[PET-OMAD-S (machine-learned potential)] Cu6AlGa (Pmm2, orthorhombic), at p = 5 GPa: atomic volume = 11.6 Å³/atom
[WC] cubic strontium hafnate: atomic volume = 13.8 Å³/atom
[MACE-MPA-0 (machine-learned potential)] Na2BiSbO6 (R3, rhombohedral), ε_biax = +1% in the (0001) plane: strain energy = 2.029 meV atom⁻¹, mean in-plane stress σ∥ (positive = tensile) = 2.250 GPa
[LAK] Ga3PAs2 (P6_3mc, hexagonal), ε_biax = +0.8% in the (10-10) plane: theoretical band-gap energy = 1.52 eV
[SevenNet-l3i5 (machine-learned potential)] AlN (aluminum nitride) (P6_3/mmc, hexagonal) (remark: doubtful: it includes the strain energy of another functional's geometry): formation energy = -0.91 eV/atom; vs expt.: AlN (P63mc): formation enthalpy = -80 kcal/mol (291 K)
[GGA-PBEsol] LiNbO3-type magnesium metasilicate, -0.8% axial strain in the [1-100] direction: strain energy = 0.684 meV atom⁻¹, uniaxial stress (+ tensile, − compressive) = -3.230 GPa
[PBE+D3(BJ)] BiSbS4 (P-6m2): DOS near EF (about ±0.2 eV) = 0.596 states/eV per atom
[HSE06@PBE] Al5BN6 (R3, rhombohedral), +2.4% axial strain in the [0001] direction: theoretical band-gap energy = 5.72 eV
[GGA-PBE] IrCo2Ni (P2_1/m, monoclinic): DOS near EF (about ±0.2 eV) = 1.250 states/eV per atom, spin polarisation near the Fermi level = -21.53 %, maximum site-projected spin moment = 1.686 Bohr magnetons
[HSE] TiSn3S8 (R-3m, rhombohedral), +1% axial strain in the [11-20] direction: theoretical Eg^dir = 1.311 eV
[rVV10] AlB2N3 (R32), at 1 GPa: theoretical Eg^dir = 2.188 eV
[PET-OMat-S+D3(BJ) (machine-learned potential)] In3Ga2AlN6 (P3m1, trigonal): formation energy = -0.40 eV/atom
[GGA-PBE] CdSnTe3 (R3m): atomic volume = 30.9 Å³/atom
[LDA] Hg2O (mercurous oxide) (Pn-3m, cubic) (remark: without LO-TO splitting): highest Γ-point phonon frequency = 359 cm⁻¹
[GGA-PBE] CsCl-type lead(II) telluride, lattice fixed to that of InTe: DOS near EF (about ±0.2 eV) = 0.612 states/eV per atom, mean Fermi speed = 6.818 10⁵ m/s
[GGA-PBE] ZrFePd (Imma, orthorhombic): DOS near EF (about ±0.2 eV) = 1.102 states/eV per atom, spin polarisation near the Fermi level = -39.86 %, maximum site-projected spin moment = 2.207 Bohr magnetons
[GGA-PBE] SnSi4C5 (R3m), at 6 GPa (remark: without LO-TO splitting): highest Γ-point phonon frequency = 939 cm⁻¹
[B3PW91] AsI3 (arsenic(III) iodide) (R-3, rhombohedral): theoretical Eg^dir = 3.343 eV
[GGA-PBEsol] 14H-silicon carbide (P3m1, trigonal), -1.6% axial strain in the [1-100] direction: atomic volume = 10.2 Å³/atom; vs expt.: unstrained SiC (P3m1): volume = 10.35 Å³/atom (diffraction)
[LAK] Sn2HfGeN4 (Cm, monoclinic), +2.25% axial strain in the [100] direction: harmonic mean of the directional hole effective masses = 0.594 m_e
[GGA-PBEsol] GeSi2N4 (Pm, monoclinic), at p = 15 GPa: unit cell dimension a = 7.567 Å, b lattice parameter = 2.925 Å, lattice constant c = 7.662 Å, crystallographic density Dx = 4.165 g/cc, average nearest-neighbour interatomic distance = 1.730 Å, shortest N–neighbor distance in the first coordination shell = 1.702 Å
[PBE+D3(BJ)] MgSn3O4 (Cm, monoclinic), -1.2% axial strain in the [001] direction (remark: doubtful): unit cell dimension a = 5.159 Å
[vdW-DF] Li2VNbO6 (Fm-3m, cubic) (remark: doubtful): harmonic mean of the directional hole effective masses = 1.612 m_e
[PBE+D3] Bi4PO4I (C2/m, monoclinic), under biaxial strain of +2% in the (010) plane, other dimensions fixed: theoretical band-gap energy = 0.34 eV
[GGA-PBEsol] NaNbO3 (sodium niobium oxide) (R3c, rhombohedral): Hill shear modulus = 53.91 GPa, Hill Young's modulus EH = 140.3 GPa, C11 = 214.0 GPa, C12 = 77.01 GPa, C13 = 69.54 GPa, C33 = 200.9 GPa
[PBE+D3(BJ)] Mg2SnGeO6 (R3, rhombohedral), ε_biax = +1% in the (11-20) plane: theoretical Eg^dir = 2.141 eV
[GGA-PBE] ScGaAl2N4 (Cm, monoclinic), at p = 10 GPa: electron band mass = 0.31 m_e
[vdW-DF-C09] Ta3Ir2Co6Al (Cm, monoclinic), at p = 6 GPa: DOS near EF (about ±0.4 eV) = 1.092 states/eV per atom
[PET-MAD-S 1.6 (machine-learned potential)] AgCu2Sb (F-43m, cubic), at p = 4 GPa: wavenumber of the lowest-lying optical phonon at the Brillouin zone centre (negative if imaginary) = 63.91 cm⁻¹
[GGA-PBE] LaGaPb (P63/mmc): atomic volume = 28.5 Å³/atom
[MACE-MPA-0 (machine-learned potential)] HfZrTi2Si4 (Pm, monoclinic): atomic volume = 16.2 Å³/atom
[r²SCAN] Mo2SeTe3 (P3m1) (remark: doubtful: it includes the strain energy of another functional's geometry): formation energy = -0.41 eV/atom